r²SCAN gives Mg5CaP4 (No. 164) (+1.6% (0001) biaxial strain) an out-of-plane strain normal to (0001) of -0.878 %.
PBEsol+SOC predicts that CoNi2Ag (R-3m) has an average DOS within approximately ±0.2 eV of the Fermi level of 1.240 states/eV per atom, a maximum site-projected spin moment of 1.755 μ_B and a maximum absolute site-resolved orbital moment m_orb of 0.101 μ_B.
HSE06 predicts that Co4Zr3Ge4 (No. 71) (-2.4% (001) biaxial strain) has a calculated bandgap of 0.00 eV.
PBEsol gives GaZn2Nb (No. 123) (remark: without LO-TO splitting) a highest Γ-point phonon frequency of 254 cm-1.
r2SCAN+rVV10 predicts that InAg3Sb2 (No. 139) (remark: doubtful) has an average DOS within approximately ±0.2 eV of the Fermi level of 0.354 states/eV per atom.
r²SCAN gives CuBa2O2F (No. 166) a CBM effective mass of 1.19 m₀.
mBEEF gives Li3Ti3Ir3Sn2Si (Imm2) (remark: doubtful) a harmonic mean of the directional hole effective masses of 0.799 m₀.
PBEsol predicts that Ba4B2O6BrCl (No. 156) has a lowest ω_opt(Γ) (< 0 if imaginary) of 51.12 cm-1, a mean electronic dielectric constant ε_∞ of 3.280, a mean long-wavelength refractive index of 1.811 and a birefringence Δn (n_e − n_o) of -0.055.
SOGGA predicts that GaZn2Ti3 (No. 123) has an average DOS within approximately ±0.2 eV of the Fermi level of 0.950 states/eV per atom.
PBEsol predicts that Mg2NiSi (P63/mmc) has a calculated bandgap of 0.00 eV.
r²SCAN gives MgPt2Ni (C2/m) a volume of 14.1 Å³ per atom.
HSE06 gives AlMg3Pd4 (No. 139) (remark: without LO-TO splitting) a highest Γ-point phonon frequency of 318 cm-1.
Stillinger-Weber (force field) gives Zn4HgSeTe4 (No. 8) a lowest ω_opt(Γ) (< 0 if imaginary) of 41.59 cm-1.
HSE06 predicts that Sn2ZrO6 (No. 162) has a calculated lowest direct bandgap of 5.032 eV.
rVV10 predicts that Ti2ZrSe6 (No. 148) has a second-order elastic constant C33 of 42.80 GPa, a second-order elastic constant C44 of 12.19 GPa and a polycrystalline Poisson's ratio ν (Hill average) of 0.250.
Measurements on SiC (hexagonal, c = 1.5117 nm, P63mc) at ambient pressure find a band gap of 2.86 eV (300 K). HSE06 gives SiC (No. 44) (at 10 GPa) a calculated bandgap of 1.18 eV.
PBEsol gives InAuSb (No. 156) a K_0 of 61 GPa.
r2SCAN+D4 predicts that ordered Rb0.75K0.25I (No. 65) has an E_f of -1.88 eV per atom.
SevenNet-l3i5 (machine-learned potential) gives Al2In3Hf3 (No. 189) (remark: doubtful: it relaxed to a cell whose proportions differ from the given one's by over 8%) a second-order elastic constant C44 of 48.45 GPa, a polycrystalline Poisson's ratio ν (Hill average) of 0.380, an aggregate compressional wave velocity V_P of 3.628 km s⁻¹, a polycrystalline transverse sound velocity of 1.596 km s⁻¹ and a Debye temperature (elastic) of 195.4 K.
RPA@r2SCAN predicts that ZnCuPdLa (No. 160) has an E_f of -0.48 eV per atom.
PET-MAD-S 1.6 (machine-learned potential) predicts that Si2CN4 (Aea2) (-1.2% uniaxial strain along [100]) has a volume of 13.1 Å³ per atom.
Experiment gives KGaO2 (Pbca) a volume of 15.07 Å³/atom (diffraction). r²SCAN predicts that KGaO2 (I-42d) has a volume of 15.1 Å³ per atom.
vdW-DF-C09 gives SnZrHfSe6 (No. 149) a volume of 24.7 Å³ per atom.
r²SCAN predicts that HgKRbTe (No. 119) has a cell length a of 5.987 angstrom, a unit-cell edge length c of 8.469 angstrom, a volumetric mass density of 4.953 g cm⁻³, an average nearest-neighbour interatomic distance of 3.667 angstrom and an average distance between Te and its 8 nearest neighbours of 3.667 angstrom.